According to r2SCAN+rVV10, monoclinic LaGeSe3 [P2_1/c] has a density of 5.61 g cm⁻³, a ΔE vs. competing phases of 2 meV atom⁻¹ and a cohesive energy of 4.62 eV atom⁻¹. According to DD-r2SCANH with spin-orbit coupling, tetragonal BaWO4 has a calculated VBM–CBM gap of 7.87 eV. According to HSE06, monoclinic La3B2N3 [P2/m] has a V/N of 15.5 Å³ per atom. According to HSE06, InCrO3 [R3c] has a calculated VBM–CBM gap of 3.53 eV. At the r²SCAN level, a neutral Se-site vacancy (V_Se) in cubic Cd3ZnSe4 [P-43m] shows a net moment change per monovacancy (ΔM_vac) of 0.00 μ_B. At the r²SCAN level, a (131)-oriented surface of monoclinic Sc5HfN6 [C2/m] shows a specific surface energy of 1.46 J/m^2. At the r2SCAN+rVV10 level, tetragonal LiCd2GaTe4 [I-4] shows a V/N of 31.7 Å³ per atom. At the r²SCAN level, the (131) surface of TaB [Cmcm] shows a specific surface energy of 3.62 J/m^2. According to r²SCAN, tetragonal FeCo4Ga3 [P4/mmm] has a density of 8.93 g cm⁻³, a ΔE vs. competing phases of 18 meV atom⁻¹, a cohesive energy of 4.21 eV atom⁻¹ and a density of states at the Fermi energy of 0.25 per eV per atom. According to r2SCAN+U, rhombohedral MgTiMo(PO4)3 [R3c] has a V/N of 12.5 Å³ per atom. As measured, SmMn2Ge2 (I4/mmm) has a saturation moment per atom of 0.82 μB (ThCr2Si2-type body-centred tetragonal, single crystal, SQUID magnetometry). According to r²SCAN, SmMn2Ge2 [I4/mmm] (remark: 4f moments left out) has a net spin moment of 0.00 Bohr magnetons per atom. At the r²SCAN level, cubic HfCu4Au [F-43m] shows a heat of formation of -0.28 eV atom⁻¹. According to the study of a defect (r2SCAN, against HSE06's band edges), Mn replacing Al (Mn_Al) in monoclinic CuCdAlS3 [Cm] has a ΔEf of the defect at midgap under optimal growth conditions for its formation of -0.32 eV. At the r²SCAN level, cubic Ta3Al [Pm-3n] (elements: metals) shows a formation energy of the most stable exchange antisite pair of -0.27 eV. According to G0W0 with the Wannier-Mott model (from r2SCAN), hexagonal BaSn3O4 [P-62c] (remark: with the binding by the Wannier-Mott model) has a calculated G0W0+BSE optical gap of 2.96 eV and a lowest zero-momentum exciton energy EX (G0W0/BSE) of 2.96 eV. According to OFR2, rhombohedral Ni3Se8 [R-3] has a V/N of 18.5 Å³ per atom. According to r²SCAN, a (111)-oriented surface of cubic Ca7Ce8Re8AgH48 [F-43m] has a specific surface energy of 0.72 J/m^2. At the r2SCAN+rVV10 level, cubic PtSbS [P2_13] shows a heat of formation of -0.47 eV atom⁻¹. According to PBEsol against the same mixture relaxed again, LuAP (LuAlO3) (compare: mixture) has an E(compound) − E(competing-phase mixture) in PBEsol of -9 meV atom⁻¹. At the r2SCAN with spin-orbit coupling level, monoclinic Cu3In2GaSe6 [C2] shows a spin splitting at the top of the valence band with the r2SCAN meta-GGA of 0.000 meV, a r2SCAN k-linear spin-splitting coefficient at the VBM of 0.09 eV Å, a r2SCAN Rashba fraction of the VBM spin texture of 0.00 %, a uniaxial share of the spin texture around the valence band maximum, calculated with r2SCAN of 56 % and an overall uniaxial spin fraction at the valence band maximum in r²SCAN of 52 %. Experimentally, SrGeO3 (C2/c) has a band gap of 5.2 eV (optical transmission). Experimentally, SrGeO3 (cubic perovskite, Pm-3m) has a smallest direct gap of 3.5 eV. Experimentally, SrGeO3 (triclinic, P-1) has a density of 4.47 g/cm³ (direct density measurement). At the HSE06 level, pseudowollastonite-type SrGeO3 shows a calculated minimum direct band gap of 5.37 eV, a calculated band gap including spin-orbit coupling of 5.32 eV, a density of 4.30 g cm⁻³ and a ΔE vs. competing phases of -57 meV atom⁻¹. According to r2SCAN+rVV10, rhombohedral Rb4MgBr6 [R-3c] has a heat of formation of -1.93 eV atom⁻¹. According to r²SCAN, Mg2Zr [C2/m] has a modulus of rigidity of 27 GPa and a tensile modulus of 71 GPa. At the r²SCAN level, a (103)-oriented surface of tetragonal TiTaCu [P4/nmm] shows a work function Φ of 4.44 eV. At the r²SCAN level, monoclinic Pd5Pt5In2 [C2/m] shows a modulus of rigidity of 54 GPa and a tensile modulus of 148 GPa. According to r2SCAN+U, triclinic Li2CoTi4O4(AsO4)4 [P1] has a calculated VBM–CBM gap of 3.29 eV. According to RPBE, a (10-11)-oriented surface of rhombohedral Mo3Se3Br [R-3] has an energy of oxygen adsorption with the revised Perdew–Burke–Ernzerhof (RPBE) functional of 1.03 eV, an energy of adsorption of CO (GGA-RPBE) of -1.01 eV and a RPBE adsorption energy of O relative to that of CO of 2.04 eV. At the r2SCAN+rVV10 level, CsNi(SCN)3 [P21/c] shows a density of 2.72 g cm⁻³, a ΔE vs. competing phases of 211 meV atom⁻¹ and a cohesive energy of 4.92 eV atom⁻¹. At the HSE06 level, monoclinic Cu2Ga2Te3Se [C2] shows a calculated minimum direct band gap of 1.34 eV and a calculated band gap including spin-orbit coupling of 1.15 eV. At the HSE06 level, LiMg6GaO8 [P4/mmm] shows a calculated band gap including spin-orbit coupling of 4.46 eV. According to r2SCAN+rVV10, a (10-14)-oriented surface of rhombohedral NaNdS2 [R-3m] has a specific surface energy of 0.59 J/m^2. According to r2SCAN+rVV10, orthorhombic Ti2Ni3Ir3 [Pmmm] has a heat of formation of -0.62 eV atom⁻¹.